{"compound": "WGeSi(100) surface", "space_group": "I4mm", "system": "4.9 Å thick", "method": "PBE", "WF [eV]": 4.78}
{"compound": "eta-AuSn4(001) surface", "space_group": "Ccce", "system": "13.1 Å thick", "method": "r²SCAN", "WF [eV]": 4.37}
{"compound": "B33 HfNi(010) surface", "system": "4.9 Å thick", "method": "PBEsol", "WF [eV]": 3.81}
{"compound": "TaMoSe4 (tantalum molybdenum selenide)", "space_group": "Cm", "system": "two-dimensional (2D) nanosheet, 2-layer-thick film", "method": "rVV10", "WF [eV]": 5.57}
{"compound": "NbZrN2 (niobium zirconium nitride)", "space_group": "P-6m2", "system": "(11-20) slab, 9.1 Å thick", "method": "PBE", "WF [eV]": 3.22}
{"compound": "rock-salt HfC(001) surface", "system": "11.6 Å thick", "method": "r²SCAN", "WF [eV]": 4.18, "expt.": "HfC (Fm-3m): work function 3.47 eV (298 K)"}
{"compound": "TaSn3Se8 (tantalum tin selenide)", "space_group": "C2/m", "system": "two-dimensional (2D) nanosheet, 2-layer-thick film", "method": "r2SCAN+rVV10", "WF [eV]": 5.61}
{"compound": "TiRuGe (titanium ruthenium germanide)", "system": "slab cut parallel to the (001) plane, roughly 12 angstroms thick, using the ordered phase's crystallographic axes, outermost titanium atoms replaced by tantalum", "method": "LDA", "WF [eV]": 3.98}
{"compound": "NbVN2", "space_group": "P-6m2", "system": "(11-20) surface, 7.2 Å film", "method": "PBEsol", "WF [eV]": 4.01}
{"compound": "TlGaSeTe", "space_group": "P63mc", "system": "sheet, 1 layer", "method": "LDA", "WF [eV]": 4.88}
{"compound": "TiPdAlAs (titanium palladium aluminum arsenide)", "space_group": "Pmn21", "system": "(100) slab, 5.4 Å thick", "method": "PBEsol", "WF [eV]": 4.46}
{"compound": "MnCoSi (manganese cobalt silicide)", "space_group": "Pnma", "system": "(001) slab, 13.6 Å thick", "method": "PBE", "WF [eV]": 3.93}
{"compound": "Ta2VC3 (tantalum vanadium carbide)", "space_group": "Immm", "system": "(010) slab, 6.5 Å thick", "method": "r²SCAN", "WF [eV]": 3.63}
{"compound": "fcc Cu(111) surface", "system": "10.3 Å thick", "method": "PBE", "WF [eV]": 4.87, "expt.": "work function 4.94 eV (fcc, (111) face, photoemission spectral width with He I)"}
{"compound": "cubic TaC(110) surface", "system": "9.5 Å thick", "method": "PBEsol", "WF [eV]": 4.07, "expt.": "TaC (Fm-3m): work function 3.8 eV"}
{"compound": "Cd2SSe(110) surface", "space_group": "P4/mmm", "system": "10.9 Å thick", "method": "LDA", "WF [eV]": 5.38}
{"compound": "HfZrTi2N4 (hafnium zirconium titanium nitride)", "space_group": "R-3m", "system": "(11-20) slab, 6.3 Å thick", "method": "PBEsol", "WF [eV]": 3.14}
{"compound": "Ta2NbGe3Si3(001) surface", "space_group": "C2", "system": "6.7 Å thick", "method": "PBEsol", "WF [eV]": 4.33}
{"compound": "HfPtS2Te2", "space_group": "Pm", "system": "two-dimensional (2D) nanosheet, 2-layer-thick film", "method": "r2SCAN+rVV10", "remark": "doubtful", "WF [eV]": 5.50}
{"compound": "MnP-type IrSi(100) surface", "system": "5.6 Å thick", "method": "PBE", "WF [eV]": 5.16, "expt.": "IrSi (Pnma): work function 5.08 eV (photoemission in UHV)"}
{"compound": "epsilon-Ag3Sn", "space_group": "Pmmn", "system": "(100) surface, 7.2 Å film", "method": "r²SCAN", "WF [eV]": 4.45}
{"compound": "NbS2 (niobium sulfide)", "space_group": "P63/mmc", "system": "two-dimensional (2D) nanosheet, 2-layer-thick film", "method": "LDA", "WF [eV]": 6.35}
{"compound": "YCl", "space_group": "R-3m", "system": "sheet, 2 layers", "method": "LDA", "WF [eV]": 5.03}
{"compound": "FeNi3B2 (iron nickel boride)", "space_group": "Fmm2", "system": "(110) slab, 3.6 Å thick", "method": "PBE", "WF [eV]": 4.52}
{"compound": "CaFe2P2", "space_group": "I4/mmm", "system": "(101) surface, 7.1 Å film", "method": "vdW-DF", "remark": "doubtful", "WF [eV]": 4.57}
{"compound": "Ru2GeSi(001) surface", "space_group": "P21", "system": "4.8 Å thick", "method": "HSE03", "WF [eV]": 4.80}
{"compound": "MgAgAs-type YAuPb(110) surface", "system": "11.9 Å thick", "method": "r²SCAN", "WF [eV]": 3.92}
{"compound": "pyrite-type PdSe2(001) surface", "system": "12.5 Å thick", "method": "RPBE", "WF [eV]": 4.81, "expt.": "PdSe2 (puckered pentagonal layered, Pbca): work function 4.88 eV (film, 20 layers, Kelvin probe force microscopy)"}
{"compound": "GdN (gadolinium nitride)", "system": "slab cut parallel to the (001) plane, thickness t ≈ 12 Å", "method": "LDA", "WF [eV]": 3.12}
{"compound": "TiO2 (titanium oxide)", "system": "slab cut parallel to the (110) plane, thickness of about 12 Å, with substitution of the outermost O by S", "method": "PBEsol", "WF [eV]": 4.99}
{"compound": "HfNbC2", "space_group": "P4/mmm", "system": "(110) surface, 9.1 Å film", "method": "LDA", "WF [eV]": 3.90}
{"compound": "GaAlO3 (gallium aluminum oxide)", "space_group": "R3m", "system": "two-dimensional (2D) nanosheet, 2-layer-thick film", "method": "LDA", "remark": "doubtful", "WF [eV]": 8.94}